[r²SCAN] SrPd2Sb2 [I4/mmm], on the lattice of SrPd2Ge2: density of states within about 0.2 eV of the Fermi level = 0.308 states/eV per atom
[HSE] cubic ZnS, +0.75% shear strain between [001] and [110]: calculated band gap = 3.4 eV; vs observed: unstrained ZnS (β, F-43m): band gap = 3.6 eV (0 K)
[PBE+D3(BJ)] w-BN [P63mc], -2% uniaxial strain along [11-20]: mean electronic relative permittivity = 4.595; vs observed: unstrained BN (phase not stated): electronic permittivity = 4.5 (optical dielectric constant)
[GGA-PBE] AgBi2 [P6/mmm]: lattice constant a = 5.556 Å, lattice constant c = 3.226 Å, density = 10.12 g/cm³, mean distance to the nearest neighbour = 3.214 Å
[DFT-LDA] Sn3SiO8 [C2]: hole mass (harmonic mean over directions) = 2.185 m_e
[SevenNet-l3i5 (machine-learned potential)] PdNi2 [P-3m1] (remark: without LO-TO splitting): top optical phonon = 279 cm-1
[PET-MAD-S 1.6 (machine-learned potential)] LaLuF6 [P2/m]: lowest optical phonon at the zone centre (negative if imaginary) = -69.86 cm⁻¹
[GGA-PBE] AsVTe4 [Cmmm], at 0.5 GPa: volume = 30 Å³/atom
[GGA-PBEsol] Si3Ge7C2 [Cm]: energy of formation = 0.4 eV/atom
[PET-OMat-S (machine-learned potential)] W3Mo2 [Fmmm], -1% biaxial strain in the (001) plane: volume = 16 Å³/atom
[PET-OMat-S (machine-learned potential)] Cd4Hg2S3Se3 [P3m1]: bulk modulus = 47 GPa
[PBE0] vacancy-ordered double perovskite Cs2PtBr6 [Fm-3m]: calculated smallest direct gap = 3.128 eV; vs observed: optical gap = 1.88 eV (powder)
[r²SCAN] BaAu2PAs [I4mm]: density of states within about 0.2 eV of the Fermi level = 0.169 states/eV per atom
[HSE] BiSbSe3 [C2]: calculated smallest direct gap = 1.618 eV
[PET-OMat-S (machine-learned potential)] RuCoNi2Si8 [P4mm]: lowest optical phonon at the zone centre (negative if imaginary) = 93.45 cm⁻¹
[PBE+D3(BJ)] CuSbPI [P3m1]: volume = 23 Å³/atom
[HSE] LaAlO3 [P3m1]: calculated band gap = 3.4 eV; vs observed: LaAlO3 (R-3c): band gap = 5.6 eV (single crystal, optical measurement)
[GGA-PBEsol] C2Si3 [Imm2]: density of states within about 0.2 eV of the Fermi level = 0.207 states/eV per atom
[PET-OMat-S (machine-learned potential)] Y2CoZn4Pb4 [Pmm2], +1% biaxial strain in the (010) plane: energy relative to the unstrained cell = 1.182 meV/atom, mean in-plane stress, positive in tension = 0.807 GPa
[GGA-PBEsol] BaSrZr2O6 [Amm2]: mean electron mass = 0.53 m_e
[GGA-PBE] Cu3Au-type Pt3Mn, spins alternating (111) planes: net moment = 0.0 μB/atom; vs observed: Pt3Mn (Cu3Au type, Pm-3m): saturation moment per atom = 1.03 μB (77 K)
[GGA-PBE] Y2Sc2Al3N7 [R-3m], +3.6% biaxial strain in the (0001) plane: energy relative to the unstrained cell = 37.40 meV/atom, mean in-plane stress, positive in tension = 14.24 GPa
[revPBE] cubic CsO4Cl [F-43m], +3.6% biaxial strain in the (111) plane: calculated smallest direct gap = 5.182 eV
[PBE+D3] GaAlSb2 [P3m1]: volume = 30 Å³/atom
[GGA-PBEsol] B1 ZnO, -3% biaxial strain in the (110) plane, other dimensions held: energy relative to the unstrained cell = 27.74 meV/atom, mean in-plane stress, positive in tension = -14.86 GPa
[PET-OMat-S (machine-learned potential)] TiNiAl2 [Pmc2_1]: shear modulus (Hill average) = 31.58 GPa, Young's modulus (Hill average) = 87.17 GPa, Poisson's ratio (Hill average) = 0.380, longitudinal speed of sound in a polycrystal = 5.944 km/s, transverse speed of sound in a polycrystal = 2.614 km/s, elastic Debye temperature = 361.0 K
[r²SCAN] TaNbCN [Pmm2], +1% uniaxial strain along [010]: volume = 11 Å³/atom
[HSE06@PBE] Sr2HgB2O6 [R-3m]: calculated band gap = 3.1 eV
[GGA-PBEsol] B-phase VO2: volume = 11 Å³/atom; vs observed: volume = 11.42 Å³/atom (diffraction)
[PET-OMat-S (machine-learned potential)] CaPI [Fmmm]: volume = 31 Å³/atom
[PET-OMAD-S (machine-learned potential)] LiLaAg2 [P4/mmm]: volume = 23 Å³/atom
[revPBE] B2 HfRu [Pm-3m], -2% biaxial strain in the (110) plane: calculated band gap = 0.0 eV